Calculated properties

formula	space group	system	theory	remark	result	measured
SrPdSi₃	I4mm, #107	-	HSEsol	-	calculated band gap 0.0 eV	-
L12 Fe₃Ga	-	substitutional cobalt on the gallium site (Co_Ga), 1 in 8	DFT (PBEsol)	-	density of states within about 0.4 eV of the Fermi level 0.858 states/eV per atom; spin polarisation near the Fermi level -13.25 %; net spin moment of the cell 56.29 μB; largest spin moment on one atom 2.347 μB	-
CoPd3	I4/mmm	-	mBEEF	-	net moment 0.7 μB per atom	CoPd3 (alloy, Fm-3m): saturation moment per atom = 0.85 μB (magnetic induction)
Fe3IrSi4	R3	-	DFT (r2SCAN)	-	density of states within about 0.4 eV of the Fermi level 0.524 states/eV per atom; spin polarisation near the Fermi level -54.43 %; largest spin moment on one atom 1.187 μB	-
GeAsSe	-	freestanding sheet	DFT (PBEsol)	-	electron affinity 4.2 eV	-
Ta₂NbMoSe₈	Imm2, #44	-	rVV10	-	density of states within about 0.4 eV of the Fermi level 0.640 states/eV per atom	-
ordered BeMg₂Te₀.₅SeS₁.₅	Cm, #8	-	hybrid DFT (HSE06)	-	mean distance from Te to its 4 nearest neighbours 2.574 Å; mean distance from S to its 4 nearest neighbours 2.382 Å	-
Na3Li2SbO5	Cm	-	hybrid DFT (HSE06)	-	energy of mixing from Li5SbO5 and Na5SbO5 in the C2/m structure 35.98 meV/atom	-
MgHg2Te3	Imm2	(010) surface, 13.8 Å film	hybrid DFT (HSE06)	-	mean distance to the nearest neighbour 2.787 Å; distance between the film's outermost nuclei 11.88 Å; shortest distance between two atoms 2.769 Å	-
LaFeSi2	P21/m	-	DFT (r2SCAN)	-	density of states within about 0.4 eV of the Fermi level 0.527 states/eV per atom	-
ordered Mg₀.₂₅Cd₀.₁₂₅Zn₀.₆₂₅O	P3m1, #156	neutral cadmium antisite on the magnesium site (Cd_Mg) (site 2 of 2), 48-atom cell	hybrid DFT (HSE06)	-	mean outward shift of the defect site's first shell of neighbours 0.185 Å; largest shift of a host atom 0.187 Å	-
Sc₅HfN₄(100) slab	C2/m, #12	6.7 Å film	DFT (PBEsol)	-	density of states within about 0.2 eV of the Fermi level 0.649 states/eV per atom	-
orthorhombic copper metagermanate	-	freestanding sheet, 2 layers	MACE-MPA-0+D3(BJ) (machine-learned potential)	not the ground state	cleavage energy 0.8 J/m²	-
inverse perovskite Ti₃InN	-	substitutional tin on the titanium site (Sn_Ti), 4.17% Sn	DFT (PBEsol)	-	net spin moment of the cell 1.998 μB; largest spin moment on one atom 0.112 μB	-
Fe₅Ga₂Al	I4/mmm, #139	-	hybrid DFT (HSE06)	doubtful: it includes the strain energy of another functional's geometry	energy of formation 0.0 eV per atom	-
Ba₂CuGe₃	Fmmm, #69	neutral missing germanium atom (v_Ge) (site 2 of 2), 24-atom cell	DFT (PBEsol)	-	density of states within about 0.4 eV of the Fermi level 0.467 states/eV per atom	-
Sr3MgAg8	Cm	neutral Ag vacancy (site 2 of 4), 36-atom cell	DFT (r2SCAN)	-	mean outward shift of the defect site's first shell of neighbours 0.041 Å; largest shift of a host atom 0.099 Å	-
La₂InGe₂	P4/mbm, #127	-	DFT (LDA)	doubtful: it includes the strain energy of another functional's geometry	energy of formation -0.8 eV per atom	-
Ti₂Fe₃Sb₂(112̄0) slab	R3m, #160	6.3 Å film	r2SCAN+rVV10	doubtful: it includes the strain energy of another functional's geometry	surface energy 2.2 J/m²	-
Zr₄PdPt₃Ge₄	Pm, #6	-	DFT (PBEsol)	-	density of states within about 0.4 eV of the Fermi level 0.292 states/eV per atom; energy of mixing from ZrPtGe and ZrPdGe in the Pnma structure -2.672 meV/atom	-
SrTiO3	R3m	-	rigid-ion Morse (force field)	doubtful	volume 12 Å³ per atom	SrTiO3 (Pm-3m): volume = 11.85 Å³/atom (diffraction)
Ti₄InBiN₂	P6̄m2, #187	neutral missing nitrogen atom (v_N), 32-atom cell	HISS	-	density of states within about 0.4 eV of the Fermi level 0.494 states/eV per atom	-
NiCl2	P63mc	-	r2SCAN+rVV10	-	lattice constant a 3.450 Å; lattice constant c 11.43 Å	-
galena (lead monosulfide)	Fm3̄m, #225	substitutional tantalum on the lead site (Ta_Pb), 1 in 16	DFT (PBEsol)	doubtful: the moment doesn't fit the electron count, so bands are partly filled on this k-mesh	net spin moment of the cell 0.627 μB; largest spin moment on one atom 0.226 μB	-